DFT results

crystal; theory; result; experiment
half-Heusler MnNiSb; PBE+U; length of lattice vector a 6.048 Å; a = 5.909 Å (C1_b half-Heusler, 298 K)
orthorhombic lithium indium sulfide; AM05; "length of lattice vector a 6.930 Å; b lattice parameter 8.107 Å; lattice parameter c 6.521 Å"; a = 6.887, b = 8.05, c = 6.474 Å (diffraction, on the paper's own axes)